Calculated properties

formula; symmetry; system; observed; functional; volume [Å³ per atom]
CdSiO3; Imm2, orthorhombic; -; CdSiO3 (P21/c): volume 12.62 Å³/atom (293 K, diffraction); GGA-PBEsol; 10
In2AlN3; P-3m1, trigonal; -; -; GGA-PBEsol; 11
ScYLu2O6; R32; -; -; GGA-PBE; 14
Li4SrS2Br2; P4/mmm; -; -; PBE+D3(BJ); 23
Tb4NiCd; F-43m, cubic; -; -; GGA-PBE; 26
Ti2InC; P63/mmc; -; -; LDA; 14
C15 MgZn2; -; -1% biaxial strain in the (001) plane; unstrained MgZn2 (P63/mmc): volume 16.23 Å³/atom (diffraction); GGA-PBEsol; 16
HfZrCrN3; P3m1; -; -; MACE-MPA-0 (machine-learned potential); 11
hcp Cu; -; +2.4% biaxial strain in the (11-20) plane; unstrained Cu (Fm-3m): volume 11.58 Å³/atom (diffraction); GGA-PBEsol; 12
SbGa3Al2N6; P3m1, trigonal; -; -; GGA-PBE; 12
InGaZnO4; R3m, rhombohedral; +2.4% biaxial strain in the (0001) plane; -; GGA-PBEsol; 12
AlInAs2; P-3m1, trigonal; at 2 GPa; -; GFN1-xTB (tight binding); 21
InAlSb2; Cm, monoclinic; +0.5% biaxial strain in the (100) plane; -; PET-OMat-S (machine-learned potential); 26
GaAl5P5Sb; Cm; -; -; GFN1-xTB (tight binding); 22
WRu3O8; Pmmm, orthorhombic; +1% biaxial strain in the (001) plane; -; GGA-PBEsol; 11
InAlPSb; Pmm2, orthorhombic; -; -; LDA; 26